UCuPO (P4/nmm): theory against experiment

Volume
- calculated, r²SCAN+rVV10: 14.66 Å³/atom
- calculated, DFT-PBEsol: 13.93 Å³/atom
- calculated, DFT-r2SCAN: 14.84 Å³/atom
- calculated, rVV10: 14.98 Å³/atom
- calculated, MACE-MPA-0 (machine-learned potential): 14.72 Å³/atom
- measured: 14.70 Å³/atom (153 K, diffraction)

Lattice constant a
- calculated, DFT-PBEsol: 3.7 Å
- measured: 3.793 Å
- measured: 3.782 Å (single crystal, 153 K, single-crystal X-ray diffraction)

Lattice constant c
- calculated, DFT-PBEsol: 8.141 Å
- measured: 8.233 Å
- measured: 8.225 Å (153 K, diffraction)